DFT results

Within MACE-MPA-0 (machine-learned potential), NaCl-type strontium monotelluride (+1.6% biaxial (001) strain at constant perpendicular cell length) is found to have a lowest zone-center optical phonon frequency (negative if imaginary) of 96.53 cm^-1.
Within rev-vdW-DF2, CrNiCl6 (space group R3) (remark: not the ground state) is found to have a density of 3.186 g/cc, a mean distance to the closest neighbouring atom of 2.306 Å, a lattice constant a of 5.881 Å, a lattice parameter c of 16.89 Å and an average distance from the Ni site to its 6 nearest neighbors of 2.304 Å.
Within r2SCAN meta-GGA, Li3 Mn1 Ni2 O6 (space group #12) is found to have a net magnetization of 0.50 μB per atom.
SiO2 (space group P1) was studied in BKS (force field), where its total energy with respect to the C2 structure equals 0.00 meV/atom.
Within DFT-LDA, Re4Se5Te3 (space group P3m1) is found to have a DOS within ~0.4 eV of E$_{F}$ of 0.792 states/eV per atom and a maximum local spin moment of 0.003 μB.
Within SCAN, O7 W1 Zn4 (space group #216) is found to have a calculated smallest direct gap of 3.122 eV.
Within rev-vdW-DF2, Bi1 Ge1 S7 Sb3 (space group #156) is found to have a conduction-band effective mass of 0.21 m_e.
B4P3N (space group P-43m) was studied in DFT-LDA, where its formation enthalpy equals -0.42 eV atom⁻¹.
Within DFT (PBEsol), Li4 O10 Pb1 Si1 Ti2 (space group #115) (at the lattice parameters of Li$_{4}$Ti$_{2}$SiGeO$_{10}$) is found to have a conduction-band effective mass of 2.48 m_e.
Within DFT (PBEsol), Mg1 Sc2 Tl1 (space group #225) (at the lattice parameters of Li$_{2}$MgTl) is found to have a DOS within ~0.2 eV of E$_{F}$ of 0.947 states/eV per atom and a mean Fermi velocity ⟨v$_{F}$⟩ of 1.705 10⁵ m/s.
Within PET-OMat-S (machine-learned potential), CoSi (space group P63/mmc) is found to have a total energy with respect to the P213 structure of 248.1 meV/atom.
Within MACE-MPA-0 (machine-learned potential), Cu2 O6 Sn1 Ti1 (space group #146) (remark: without LO-TO splitting) is found to have a highest Γ-point phonon frequency of 618 cm^-1.
Within r2SCAN meta-GGA, MgZn3Fe8O16 (space group P-4m2) is found to have a net magnetization of 0.00 μB per atom.
Measurements on PdSb (B8_1, P63/mmc) at ambient pressure find a band gap of 0 eV (a metal, no gap). sudburyite (palladium monoantimonide) (under 4 GPa pressure) was studied in WC, where its calculated band gap equals 0.00 eV.
Within PET-OMat-S (machine-learned potential), Al7 P3 Sb4 (space group #44) is found to have a lowest zone-center optical phonon frequency (negative if imaginary) of 46.24 cm^-1.
As1 Cd2 H1 (space group #123) was studied in PET-OMAD-S (machine-learned potential), where its Hill shear modulus equals 23.96 GPa, its E$_{Hill}$ equals 64.60 GPa, its elastic tensor component C$_{11}$ equals 103.1 GPa, its elastic tensor component C$_{12}$ equals 66.27 GPa, its elastic tensor component C$_{13}$ equals 46.05 GPa and its elastic tensor component C$_{33}$ equals 114.5 GPa.
Co1 Pd1 Ru1 Si6 (space group #107) ((110) in-plane biaxial strain of +2.4%) was studied in DFT (PBE), where its lattice constant a equals 3.824 Å, its lattice parameter c equals 18.41 Å, its density equals 5.374 g/cc, its mean distance to the closest neighbouring atom equals 2.396 Å, its minimum first-shell coordination distance d$_{min}$ of Ru equals 2.453 Å and its longest Ru bond length in the first coordination shell equals 2.491 Å.
Within PET-OMat-S (machine-learned potential), Fe6CoPt (space group P4/mmm) is found to have a lowest zone-center optical phonon frequency (negative if imaginary) of 118.6 cm^-1.
In experiments on unstrained ZnSiO3 (C2/c), the volume is 11.05 Å³/atom (diffraction). Within rigid-ion Morse (force field), zinc metasilicate (space group #44) (uniaxial strain ε = -1% along [010]) is found to have a volume per atom of 9.0 A^3/atom.
ordered K$_{0.5}$Na$_{0.5}$AlTe$_{2}$ (space group #97) (uniaxial strain ε = +1.5% along [001]) was studied in PET-OMAD-S (machine-learned potential), where its volume per atom equals 29.9 A^3/atom.
In3AlO6 (space group R-3) (R3 order with 12% unlike pairs) was studied in DFT (PBEsol), where its conduction-band effective mass equals 0.20 m_e.
CoNi3GeSi3 (space group Pm) (-1% biaxial strain in the (001) plane) was studied in r2SCAN meta-GGA (remark: doubtful: the average over energy may be far from the value at the Fermi level itself, and can even change the other way), where its DOS within ~0.2 eV of E$_{F}$ equals 0.260 states/eV per atom.
Within DFT (PBE), Fe2Pt2Co3 (space group I4/mmm) is found to have a net magnetization of 1.62 μB per atom.
Within PET-MAD-S 1.6 (machine-learned potential), ordered Cd$_{0.25}$Hg$_{0.25}$Zn$_{0.5}$Te (space group #8) is found to have a formation enthalpy of -0.48 eV atom⁻¹.